{"compound": "CMgO5Si", "space_group": "P1", "method": "r2SCAN+rVV10", "average volume per atom [Å³/atom]": 12.2}
{"compound": "SiB2O5", "space_group": "Cmc21", "method": "DFT-r2SCAN", "magnetization M [μB per atom]": 0.00}
{"compound": "Al2Fe2Ge", "space_group": "I4/mmm", "method": "DFT-r2SCAN", "theoretical bandgap [eV]": 0.00}
{"compound": "F6InLu", "space_group": "Fm-3m", "method": "DFT-r2SCAN", "average volume per atom [Å³/atom]": 18.5}
{"compound": "S2Sb", "space_group": "C2/m", "system": "spin-paired calculation", "method": "r2SCAN+rVV10", "ρ [g/cm3]": 4.08, "cohesive energy [eV atom⁻¹]": 3.21}
{"compound": "Sr2MnMoO6", "space_group": "P21/c", "method": "r2SCAN+U", "magnetization M [μB per atom]": 0.00}
{"compound": "Mn4O10Si", "space_group": "P4_2/mnm", "method": "r2SCAN+U", "maximum local moment m_max [μB]": 2.52, "magnetization [T]": 0.00, "E(lowest non-FM order) − E(FM) [meV per magnetic atom]": -31.1}
{"compound": "K2NiP", "space_group": "Cmcm", "system": "u: 5.5, double counting: fixed, kelvin: 600", "method": "PBEsol+DMFT at 600 K with U = 5.5 eV and a fixed double counting", "relative DMFT spectral weight of the magnetic ions at the poorer gap edge (taken as 0 for no gap or a gap set by a wide band) [%]": 0.00}
{"compound": "CoH", "space_group": "Fm-3m", "system": "(211) surface", "method": "DFT-r2SCAN", "remark": "may be polar", "specific surface energy [J/m2]": 1.84}
{"compound": "CoCrIrPdPtZn3", "space_group": "P4/nmm", "method": "DFT-r2SCAN", "ρ [g/cm3]": 12.33, "formation energy with respect to competing phases [meV per atom]": 66, "cohesive energy [eV atom⁻¹]": 4.03, "D(E_F) [per eV per atom]": 0.53}
{"compound": "MnCo", "space_group": "P4/nmm", "system": "(001) surface", "method": "DFT-r2SCAN", "specific surface energy [J/m2]": 1.61}
{"compound": "GaMn2SiTh", "space_group": "I4mm", "method": "DFT-r2SCAN", "bulk modulus K [GPa]": 98}
{"compound": "In2SnS5", "space_group": "Cm", "method": "r2SCAN+rVV10", "magnetization M [μB per atom]": 0.00}
{"compound": "vanadium monoxide (VO)", "space_group": "Pmmn", "system": "double counting: following, bands: r2scan, kelvin: 600", "method": "r2SCAN+DMFT at 600 K", "relative DMFT spectral weight of the magnetic ions at the poorer gap edge (taken as 0 for no gap or a gap set by a wide band) [%]": 92}
{"compound": "AlFe4GeO8", "space_group": "R3", "method": "DFT-r2SCAN", "magnetization M [μB per atom]": 1.21}
{"compound": "Cr3Cu2Li3Mg2O10", "space_group": "C2/m", "method": "r2SCAN+U", "E_form [eV atom⁻¹]": -2.17}
{"compound": "La2O9Re3", "space_group": "P-3c1", "system": "(10-12) facet", "method": "DFT-r2SCAN", "ionisation energy [eV]": 3.80}
{"compound": "fluorite calcium fluoride", "method": "DFT-r2SCAN", "G [GPa]": 44, "modulus of elasticity in tension [GPa]": 114, "measured": "shear modulus = 42 GPa (cubic, polycrystal, 293 K), Young's modulus = 110 GPa"}
{"compound": "NiO4Te", "space_group": "Pnc2", "method": "r2SCAN+U", "bulk modulus K [GPa]": 166}
{"compound": "MnTe4Y2", "space_group": "Fd-3m", "method": "the learned potential PET-OMATPES, at its own relaxed structure and not DFT's", "MLIP-relaxed volume [Å³/atom]": 34.58, "E_f (MLIP energies, MLIP-relaxed geometries) [eV atom⁻¹]": -1.411, "machine-learned force field energy above the hull of competing phases at MLFF-optimised geometries [meV per atom]": -1}
{"compound": "CuPtTa", "space_group": "Pnma", "system": "(1 0 1) facet", "method": "DFT-r2SCAN", "specific surface energy [J/m2]": 2.01}
{"compound": "InN3Sc2", "space_group": "C2/m", "method": "DFT-r2SCAN", "E_form [eV atom⁻¹]": -1.40}
{"compound": "NdO5Ru2", "space_group": "Pnma", "system": "spin-paired calculation", "method": "DFT-r2SCAN", "E_form [eV atom⁻¹]": -1.90}
{"compound": "As2Pd3S6", "space_group": "R3", "method": "rev-vdW-DF2", "magnetization M [μB per atom]": 0.00}
{"compound": "Er2S5Ti", "space_group": "C2/c", "method": "r2SCAN+rVV10", "E_form [eV atom⁻¹]": -2.03}
{"compound": "manganese(II) fluoride (MnF2)", "space_group": "P6_3mc", "method": "r2SCAN+U", "ρ [g/cm3]": 4.11, "measured": "MnF2 (P42/mnm): density = 3.98 g/cm³ (single crystal)"}
{"compound": "MgNa2Sc2Te5", "space_group": "P3m1", "system": "(01-13) facet", "method": "DFT-r2SCAN", "specific surface energy [J/m2]": 0.42}
{"compound": "BiMgNaSrTe", "space_group": "P4/nmm", "system": "(1 1 0) facet", "method": "r2SCAN+rVV10", "specific surface energy [J/m2]": 0.58}
{"compound": "CrO6Sn2", "space_group": "P2_1/c", "method": "r2SCAN+U+rVV10", "ρ [g/cm3]": 6.40, "formation energy with respect to competing phases [meV per atom]": 50, "D(E_F) [per eV per atom]": 0.08}
{"compound": "Ni3SiO5", "space_group": "R-3m", "method": "r2SCAN+U", "remark": "the magnetic order is undecided", "maximum local moment m_max [μB]": 1.72, "magnetization [T]": 0.07, "E(lowest non-FM order) − E(FM) [meV per magnetic atom]": -50}
{"compound": "N4NiWZr", "space_group": "Cmcm", "method": "DFT-r2SCAN", "magnetization M [μB per atom]": 0.00}
{"compound": "Li5Fe3O8", "space_group": "C222", "system": "double counting: following, bands: pbesol, kelvin: 600", "method": "PBEsol+DMFT at 600 K, paramagnetic", "maximum persistent local magnetic moment along one axis in the paramagnetic state (DMFT) [μB]": 4.59, "largest equal-time local moment along one axis in DMFT [μB]": 4.63}